platinum (space group Fm-3m, No. 225) by SCAN → volume 14.9 Å³ per atom; vs lab value: volume = 15.08 Å³/atom (diffraction)
SnGe2 (space group P-3m1), (10-11) surface, 10.5 Å film, hydrogen-capped by PBEsol → work function 4.17 eV
GaAl₂N₃ (space group P3m1, No. 156), Cd incorporated on the Ga sublattice (Cd_{Ga}) (site 2 of 2), 1 in every 8 substituted by PBE → lattice constant a 3.166 Å, lattice constant c 15.45 Å, mean distance from the doped site to its 4 nearest neighbours 2.163 Å, change in volume per atom 1.520 %
WRe₂ (space group P-3m1, No. 164), neutral H interstitial (Hᵢ), 24 atoms per supercell by PBEsol → largest shift of a host atom 0.041 Å
HfTiN (space group Pmn2₁, No. 31), (1 0 0) slab, 4.7 Å slab by PBEsol → mean distance to the nearest neighbour 2.010 Å, distance between the film's outermost nuclei 3.057 Å, shortest distance between two atoms 1.924 Å
Ge₂SnSiO₈ (space group P1, No. 1), neutral Si-on-Ge antisite defect (Si_{Ge}) (site 1 of 2), 36 atoms per supercell by r2SCAN → calculated widest gap near the Fermi level 4.123 eV, calculated gap between filled and empty levels 4.123 eV
Ba₂Fe₄S₃Se₃ (space group Amm2, No. 38), Br incorporated on the Se sublattice (Br_{Se}) (4-fold site), 1 in every 6 substituted by PBE → density of states within about 0.4 eV of the Fermi level 0.703 states/eV per atom, spin polarisation near the Fermi level -10.20 %, net spin moment of the cell 21.24 μB, largest spin moment on one atom 2.770 μB
full-Heusler Ni₂MnSn, (1 1 0) slab, 6.3 Å slab by PBE → work function 4.24 eV
Co₂Pt₃Ni (space group C2/m, No. 12) by EAM (force field) → lowest optical phonon at the zone centre (negative if imaginary) 67.66 cm⁻¹
CoSbO4 (space group Imma) by PBEsol → volume 12.1 Å³ per atom
PbFCl-type CaFCl, neutral native Cl interstitial (Clᵢ), 48 atoms per supercell by LDA → net spin moment of the cell 1 μB, largest spin moment on one atom 0.369 μB
GeSSe (space group P3m1, No. 156) by PBE+D3(BJ) → volume 20.7 Å³ per atom
C15 NbCr₂ by AM05 (remark: doubtful) → density of states within about 0.4 eV of the Fermi level 1.038 states/eV per atom
KI (space group Pm-3m), (110) surface, 6.1 Å film by PBE+SOC → electron affinity 1.41 eV; vs lab value: KI (Fm-3m): electron affinity = 1.2 eV
ZrSnS₄ (space group Imma, No. 74), neutral H interstitial (Hᵢ), relative to the pure elements, supercell of 24 atoms by PBE (remark: doubtful: it includes the strain energy of another functional's geometry) → formation energy -0.11 eV
ZrMo₃Te₈ (space group Pm, No. 6) by rVV10 → lattice constant a 6.652 Å, lattice constant b 3.585 Å, lattice constant c 13.73 Å